VTa2O7 (space group Pnma) by r2SCAN+U+rVV10 (remark: the magnetic order is undecided) → magnetization M 0.10 μ_B/atom
TcMo5SrK9O24 (space group P1) by hybrid DFT (HSE06) → ΔHf -2.10 eV per atom
Cd2CuO3 (space group P2_1/c) by r2SCAN+U (remark: the magnetic order is undecided) → magnetization M 0.00 μ_B/atom
UMn2CdO6 (space group R3) by r2SCAN+U → maximum local magnetic moment 4.13 μ_B, saturation magnetic polarisation Js 0.00 T, FM stabilisation energy against the most favourable competing order -23 meV per magnetic atom
NiWO4 (nickel(II) tungstate) (space group I4_1md) by r2SCAN+U → calculated minimum vertical gap between the valence and conduction bands 2.80 eV; vs expt.: NiWO4 (P2/c): smallest direct gap = 3.0 eV (nanostructure, UV-Vis-NIR absorbance)
Al3CoFe (space group Cmmm) by DFT (r2SCAN) → maximum local magnetic moment 0.71 μ_B, saturation magnetic polarisation Js 0.00 T, magnitude of the spin polarization at the Fermi level 0.00 %
NbOBr2F (space group Imm2), (010) facet by r2SCAN+rVV10 → surface energy σ 0.10 J/m²
CdSrCs2I6 (space group I4/m), temperature: 300 by Boltzmann equation in r2SCAN+rVV10 → r2SCAN BTE mode-averaged phonon linewidth normalized by frequency at room temperature 25.90 %
IrYLaO5 (space group C2/m) by DFT (r2SCAN) → density 7.35 g cm⁻³, formation energy with respect to competing phases 27 meV/atom, cohesive energy Ec 6.40 eV per atom
Cu5In2Ga3S10 (space group I-4), light: 638, lifetime: 1, gap: HSE06, bands: semilocal by a photovoltaic cell's simulation (drift-diffusion, with HSE06's gap and AMSET on r2SCAN's bands) → power conversion efficiency under 638 nm laser illumination 53.6 %, Voc (638 nm laser) 1.28 V, short-circuit current per unit incident power under 638 nm laser illumination 510 mA/W, fill factor (FF) under a 638 nm laser 82 %
ScWAs3 (space group Pnma) by r2SCAN+rVV10 → density 8.28 g cm⁻³, formation energy with respect to competing phases 287 meV/atom, cohesive energy Ec 4.77 eV per atom, Fermi-level density of states 0.50 per eV per atom
Y2Ni2S5 (space group P4/mmm) by r2SCAN+rVV10 → mean atomic volume 20.9 Å3/atom
MnSr2GeO6 (space group Fm-3m) by DFT (r2SCAN) → ΔHf -2.52 eV per atom
RuZrNi2Cl12 (space group P312) by r2SCAN+U+rVV10 → density 3.28 g cm⁻³, formation energy with respect to competing phases 7 meV/atom
In2FeSiSe6 (space group P6_3/mcm) by r2SCAN+rVV10 → density 5.35 g cm⁻³, formation energy with respect to competing phases 170 meV/atom, cohesive energy Ec 3.53 eV per atom
Pt3TiSc2 (space group Immm) by DFT (r2SCAN) → magnetization M 0.00 μ_B/atom